Calculated properties

Zr4Zn2O (space group C2/m) by r2SCAN => computed E_gap 0.00 eV
antiperovskite Mg3PN by r2SCAN => computed E_gap 2.20 eV
TiTa3V8B8C4 (space group Cmmm) by PBEsol => computed E_gap 0.00 eV
Hf2GaN (space group P63/mmc) by r2SCAN => computed E_gap 0.00 eV
LaYScAlO6 (space group Pc) by r2SCAN => computed E_gap 5.09 eV
Be3Ga8GeSi2B2As16 (space group P-4) by r2SCAN => computed E_gap 0.94 eV
PbHg3CdZn4Sn3O16 (space group P1) by r2SCAN => computed E_gap 0.48 eV
delafossite cuprous aluminate (space group R-3m) by r2SCAN+U => computed E_gap 2.56 eV
MgV3O4 (space group C2/m) by HSE06 => computed E_gap 3.20 eV
Mg2IrAl2 (space group P4/nmm) by PBEsol => computed E_gap 0.00 eV
LuBN2 (space group R-3c) by r2SCAN => computed E_gap 2.98 eV
Na2AlSi3ON5 (space group P21) by HSE06 => computed E_gap 5.11 eV
Na5Mg6Zn4Al5S20 (space group Cm) by DD-r2SCANH with spin-orbit coupling => computed E_gap 2.82 eV
LiPaN2 (space group P2/m) by HSE06 => computed E_gap 2.84 eV
ordered Ba0.5Sr0.5O (space group R-3m) by HSE06 => computed E_gap 4.00 eV
Ca2HfGeO6 (space group R3) by r2SCAN => computed E_gap 4.64 eV
KPaN2 (space group R-3m) by HSE06 => computed E_gap 3.34 eV
pure-silica chabazite (silicon dioxide) (space group R-3m) by HSE06 => computed E_gap 7.55 eV; vs lab value: SiO2 (α-quartz, P3121): band gap 8.9 eV
Sc2Mg2Pt (space group I4/mmm) by r2SCAN => computed E_gap 0.00 eV
tellurium trioxide (space group P-31c) by G0W0 with spin-orbit coupling => computed E_gap 2.89 eV; vs lab value: TeO3 (VF3-type rhombohedral (phase I, beta-TeO3), R-3c): band gap 3.25 eV (powder)
W3O7 (space group P3) by HSE06 => computed E_gap 0.00 eV
BaCuAlSi2S7 (space group P31) by HSE06 => computed E_gap 2.75 eV
Cd3Zn13O2S14 (space group P-4m2) by r2SCAN => computed E_gap 0.87 eV
A-type lanthana by r2SCAN => computed E_gap 4.23 eV; vs lab value: band gap 6.0 eV (approximate)